In2Te5 in I4/m, No. 87, +2.25% [001] uniaxial strain; LDA; computed E_gap 0.7 eV
Li3Al2Bi2 in C2/m, No. 12, (010) in-plane biaxial strain of +1%; PBEsol; computed E_gap 0.0 eV
CdSc4Te7 in P-3m1, No. 164, lattice fixed to that of GeSc4Te7; r²SCAN; computed E_gap 0.5 eV
tetragonal PbTiO3 in P4mm, No. 99, -1.5% [001] uniaxial strain; PBE0; computed E_gap 3.9 eV
Cu2PbO2 in C2/c, No. 15; PBE+U; computed E_gap 1.1 eV [measured: band gap = 1.7 eV (powder, optical measurement)]
TlCu2Br3 in Cmcm, on the lattice of CsCu2Br3; PBEsol; computed E_gap 1.4 eV
Sc3TiAl2O9 in P4/mmm, No. 123; SCAN; computed E_gap 0.0 eV
WSeS in Cm, No. 8, (001) in-plane biaxial strain of -2%; HSE06@PBE; computed E_gap 1.4 eV [measured: WSeS (P3m1): optical gap = 1.9 eV (film, 1 layer, 0 K, photoluminescence)]